## Cs2AgTaTe4 in C2
r²SCAN+rVV10 results
formation energy per atom: -0.79 eV per atom

## Tb2MnO4(PO4) in I-4m2
r²SCAN+rVV10 results
remark: 4f moments left out; the magnetic order is undecided
net magnetic moment μ: 0.17 μ_B/atom

## calcite-type aluminum orthoborate
r²SCAN results
mean sound velocity (Debye average): 7.14 km s⁻¹
maximum sound velocity over all directions: 12.24 km s⁻¹
minimum acoustic velocity v_min over all propagation directions: 5.60 km s⁻¹
polycrystalline specific acoustic impedance ρv_L: 39.4 MRayl
minimum lattice thermal conductivity at room temperature (Cahill model): 1.85 W/m-K

## ZnGa4ON4 in P3m1
HSE06 with spin-orbit coupling where it matters, over all directions results
electron effective mass: 0.32 m0

## Hf2TiIr3BiSb2 in I-4m2
r²SCAN results
D_calc: 12.76 g/cm3
formation energy with respect to competing phases: 28 meV/atom
cohesive energy of the solid: 6.01 eV per atom

## Co2Al4O9 in P-3c1
r²SCAN, under hydrostatic pressure results
bulk modulus B under hydrostatic conditions: 263 GPa

## V2SiAs in P-6m2
PBEsol results
formation energy per atom: -0.43 eV per atom

## Y3Ga5Si in P-62m, spin-orbit: if heavy
r²SCAN results
electrical resistivity of a square nanowire 8 nm wide at room temperature (r2SCAN, with any SOC correction): 42.6 μΩ-cm

## Cr2Rh4Ga7 in R-3m
r²SCAN results
net magnetic moment μ: 0.00 μ_B/atom

## Mg2Zr5O12 in P1
r²SCAN results
D_calc: 5.27 g/cm3
cohesive energy of the solid: 7.01 eV per atom

## HP-bismuth trioxide
r²SCAN results
mean atomic volume: 16.1 A^3/atom
experiment: Bi2O3 (P-421c): volume = 16.88 Å³/atom (diffraction)

## Sc2Mg3N in P-3m1
r²SCAN results
ρph(300 K) along the best-conducting direction (r2SCAN): 19.53 μΩ-cm
ρ_max/ρ_min over crystal directions in r2SCAN: 3.05
Ziman resistivity ρe-ph at T = 77 K (r²SCAN): 2.58 μΩ-cm
temperature coefficient of the phonon-limited resistivity at room temperature in r2SCAN: 0.407 % per K
r2SCAN Drude scattering time τ at room temperature: 12.7 fs
Drude plasma frequency calculated with r2SCAN: 3.91 eV

## RbAg3Au2 in P6/mmm
r²SCAN results
formation energy with respect to competing phases: 46 meV/atom
D(EF): 0.21 per eV per atom

## ordered YSe0.2S0.8 in I4/m
r²SCAN results
net magnetic moment μ: 0.00 μ_B/atom

## TlGa5Te8 in I-4m2, (211) surface plane
r²SCAN+rVV10 results
remark: may be polar
surface formation energy: 0.41 J/m2

## Sr3Mg6Si5 in P63/m, (11-20) surface
r²SCAN results
remark: may be polar
surface formation energy: 0.86 J/m2

## Ba5In2Se8 in Fmm2
r²SCAN results
theoretical electronic band gap: 2.01 eV

## AcHO in R-3m
r²SCAN results
D_calc: 7.62 g/cm3
formation energy with respect to competing phases: -62 meV/atom
cohesive energy of the solid: 5.26 eV per atom

## MgZn4O5 in Cmc21
r²SCAN, averaged at 300 K, over all directions results
average hole effective mass: 2.53 m0

## TaNbSiTe4 in P21/c, temperature: 300
r²SCAN+rVV10 results
lattice thermal conductivity along the most conductive direction at room temperature (dispersion-corrected r2SCAN): 17.5 W/m-K
directionally averaged lattice thermal conductivity κl at room temperature for a monoisotopic composition (Peierls–Boltzmann equation, r2SCAN): 12.24 W/m-K
proportion of heat-carrying phonon scattering due to four-phonon interactions in an r2SCAN BTE calculation at room temperature: 3.0 %
Λ at κ_cum/κL = 0.5 (r2SCAN phonon BTE, 300 K): 97.5 nm
lattice contribution to the thermal conductivity along a at room temperature (Boltzmann transport, r2SCAN functional): 2.49 W/m-K
component of the lattice thermal conductivity tensor along b at room temperature (DFT-r2SCAN, BTE): 17.07 W/m-K

## FeAl3N4 in P6_3mc, temperature: 300
r²SCAN results
proportion of heat-carrying phonon scattering due to four-phonon interactions in an r2SCAN BTE calculation at room temperature: 2.5 %
Λ at κ_cum/κL = 0.5 (r2SCAN phonon BTE, 300 K): 374.5 nm
ratio of lattice thermal conductivity to coefficient of linear thermal expansion at room temperature (r2SCAN): 39.22 MW/m

## Ni3BeZn2 in P4/mmm
r²SCAN results
formation energy per atom: -0.32 eV per atom

## KZr5N6 in P-3m1
PBEsol results
resistivity ρ at 300 K: 48.5 μΩ-cm

## Li4Zr3S8 in R-3m
r²SCAN results
G-modulus: 18 GPa
Young modulus: 49 GPa